4H-SiC (P63mc), at 15 GPa by GW (G0W0@PBE) => theoretical Eg^dir 4.333 eV; vs experiment: SiC (3C, F-43m) at ambient pressure: smallest direct gap 6.0 eV (298 K)
MgZnO2 (R-3m) by HSE06@PBE => theoretical Eg^dir 4.873 eV; vs experiment: MgZnO2 (alloy, P63mc): band gap 4.5 eV (film)
hexagonal HfS₂ (hafnium disulfide) (#186) by DFT-LDA => theoretical Eg^dir 1.712 eV
orthorhombic Al₂AsO₈Sb (#16), in the unit cell of Al₂AsPO₈ by HSE06@PBE => theoretical Eg^dir 4.791 eV